crystal	space group	case	theory	remark	top optical phonon [cm⁻¹]	observed
Ag$_{2}$POF$_{5}$	Imm2	on the lattice of Ag2AsOF5	PBEsol	without LO-TO splitting	882	-
Ca3SrO4	Cmmm	-	r2SCAN	without LO-TO splitting	491	-
CsMgBiBr6	P312	-	AM05	doubtful: it relaxed to a cell whose proportions differ from the given one's by over 8%; without LO-TO splitting	261	-
monoclinic BaBiO3	C2/m	-	PBEsol	without LO-TO splitting	480	highest zone-centre phonon = 570 cm⁻¹ (monoclinic distorted perovskite, Raman scattering)
ZnCd$_{5}$SeS$_{3}$Te$_{2}$	Cm	-3% biaxial strain in the (010) plane, other dimensions held	r2SCAN	without LO-TO splitting	317	-
sodium strontium gallium fluoride NaSrGaF$_{6}$	P312	-	r2SCAN	without LO-TO splitting	537	-
CaAgTeCl	R-3m	-	LDA	without LO-TO splitting	225	-
Ni-Al-Sn compound NiAl$_{4}$Sn	P4/mmm	-	r2SCAN	without LO-TO splitting	355	-